1. CoS2 [Pa-3]: rev-vdW-DF2 c33 229 GPa, c44 76.0 GPa, c66 76.0 GPa
2. orthorhombic BiCu3S3 [P2_12_12_1]: BLYP (remark: the highest of several in any direction) longitudinal optical phonon frequency at the Γ point 304 1/cm
3. monoclinic InSb2Se4Br [C2/m], cell and ions relaxed in r2SCAN+rVV10: HSE06 with spin-orbit coupling calculated bandgap 1.52 eV; vs experiment: band gap 1.35 eV (UV-vis diffuse reflectance)
4. monoclinic InSb2S4Cl [C2/m]: LAK atomic volume 26.3 Å3/atom; vs experiment: volume 24.32 Å³/atom (293 K, diffraction)
5. cubic Cs2SnBr6: HSEsol calculated bandgap 2.52 eV
6. gamma-AgI: B3LYP ε_s 7.2; vs experiment: static permittivity 10 (sphalerite)
7. Laves phase CsBi2 [Fd-3m]: revPBE+D3 atomic volume 37.5 Å3/atom
8. orthorhombic BaZnF4 [Cmc2_1], cell and ions relaxed in r2SCAN+rVV10: r2SCAN (remark: of the electrons alone, at long wavelengths) refr. index 1.56, optical anisotropy Δn 0.0304; vs experiment: refractive index 1.5144 (at 589 nm, middle principal value)